DFT results

Pb₆SSeTe₄ (#156) by HSE06 => theoretical minimum direct energy gap 1.121 eV
CeCoGe$_3$ (I4mm, no. 107), +1% uniaxial strain along [100] by LDA => theoretical bandgap 0.0 eV [measured: unstrained CeCoGe3 (BaNiSn3 type, I4mm): band gap 0 eV (a metal, no gap)]
Ge2Si (Imm2), -4.5% uniaxial strain along [001], other dimensions held by PBEsol => strain energy 18.48 meV/atom, tension-positive uniaxial stress -6.087 GPa
RhCu$_2$In (P4/mmm, no. 123) by SCAN => ΔH$_f$ -0.2 eV atom⁻¹
InBr3 (C2/m) by LDA (remark: doubtful: it includes the strain energy of another functional's geometry) => ΔH$_f$ -1.1 eV atom⁻¹ [measured: formation enthalpy -406.3 kJ/mol (298 K)]
NbAu2 (Immm) by PET-MAD-S 1.6 (machine-learned potential) => atomic volume 17 Å³ per atom [measured: NbAu2 (P6/mmm): volume 16.69 Å³/atom (diffraction)]
Ag$_2$GeTe$_3$ (Cmc2$_1$, no. 36) by PBEsol (remark: doubtful: differences from other cells or methods may come from unequal k-meshes, smearings or other settings) => Tr(κ$_L$)/3 at 300 K 0.887 W m⁻¹ K⁻¹, average lattice thermal conductivity of the isotopically pure crystal at 300 K 0.891 W m⁻¹ K⁻¹
VRh$_2$Ir (Ama2, no. 40) by PBEsol (remark: without LO-TO splitting) => highest phonon wavenumber at q = 0 (without LO–TO splitting) 262 cm-1
In$_2$Ga$_2$P$_3$As (P$\bar{4}$m2, no. 115) by PBEsol => ΔH$_f$ -0.3 eV atom⁻¹
Co$_4$Ge (I4/m, no. 87) by r2SCAN => lattice constant a 5.607 angstrom, cell parameter along the c axis 3.625 angstrom, ρ$_{calc}$ 8.986 g/cm³, ⟨d$_{NN}$⟩ 2.461 angstrom, average nearest-neighbor distance around Ge (CN = 12) 2.535 angstrom
TaNbO$_2$I$_6$ (Cm, no. 8) by PBEsol (remark: doubtful) => CBM effective mass 6.40 m_e
Mg$_9$InSi$_2$ (P4/mmm, no. 123) by PBEsol => C$_{33}$ 91.14 GPa, C$_{44}$ 26.12 GPa, Poisson's ratio (Voigt–Reuss–Hill average) 0.271, polycrystalline P-wave velocity 5.612 km/s, S-wave velocity of the polycrystalline material 3.147 km/s, Debye temperature from elastic wave velocities 384.2 K
B2 CoFe, -1.2% biaxial strain in the (110) plane by HISS => minimum optical phonon frequency ω$_{min}$ at the Γ point (imaginary modes negative) 282.9 cm-1
WCu$_5$ (R32, no. 155) by vdW-DF-cx => total magnetic moment per atom 0.0 Bohr magnetons per atom
MoWIrCu (F222) by PBEsol => atomic volume 14 Å³ per atom
RbLiCdS$_2$ (I$\bar{4}$m2, no. 119) by LDA => CBM effective mass 0.23 m_e
Sc3ZnAl2 (P4/mmm), -3% biaxial strain in the (110) plane by HSE06 => minimum optical phonon frequency ω$_{min}$ at the Γ point (imaginary modes negative) 130.1 cm-1
RbCsZn$_2$As$_2$ (P$\bar{3}$m1, no. 164) by PBE0 => theoretical minimum direct energy gap 1.651 eV
FrLi$_3$S$_2$ (P$\bar{3}$m1, no. 164) by r2SCAN+SOC => ΔH$_f$ -1.2 eV atom⁻¹
diphosphorus triselenide (P$_2$Se$_3$) (P2$_1$/m, no. 11) by PET-OMAD-S (machine-learned potential) (remark: without LO-TO splitting) => highest phonon wavenumber at q = 0 (without LO–TO splitting) 357 cm-1
HfNF (R$\bar{3}$m, no. 166) by PET-MAD-S 1.6 (machine-learned potential) => ΔH$_f$ -2.8 eV atom⁻¹
Ca$_2$AuGa$_3$ (Cm, no. 8), -1.6% uniaxial strain along [001] by MACE-MPA-0 (machine-learned potential) (remark: without LO-TO splitting) => highest phonon wavenumber at q = 0 (without LO–TO splitting) 176 cm-1
Cs$_2$NaIrCl$_6$ (P$\bar{3}$m1, no. 164) by r2SCAN => hole conductivity effective mass (directional harmonic mean) 3.422 m_e
V$_5$Fe (Cmmm, no. 65) by SCAN => density of states within about 0.2 eV of the Fermi energy 0.929 states/eV per atom
CaLaZnCu (P3m1) by PBEsol => atomic volume 25 Å³ per atom
NaIn$_3$P$_2$Te$_2$ (P$\bar{4}$m2, no. 115), -1% biaxial strain in the (001) plane by PBEsol => atomic volume 31 Å³ per atom
CdInPTe (R3m, no. 160) by PET-OMat-S (machine-learned potential) => atomic volume 31 Å³ per atom
CsVCl$_6$ (F$\bar{4}$3m, no. 216) by PBEsol => bulk elastic modulus 6 GPa
La$_6$N$_4$SeS (C2/m, no. 12) by r2SCAN+SOC => theoretical bandgap 0.0 eV
Cu$_2$ZnPbSe$_4$ (I$\bar{4}$2m, no. 121) by PBEsol => density of states within about 0.2 eV of the Fermi energy 0.300 states/eV per atom
YAu$_3$P (I4mm, no. 107) by PET-OMAD-S (machine-learned potential) => ΔH$_f$ -0.6 eV atom⁻¹
Na$_2$CuPS$_4$ (I$\bar{4}$, no. 82) by SCAN+rVV10 => CBM effective mass 2.01 m_e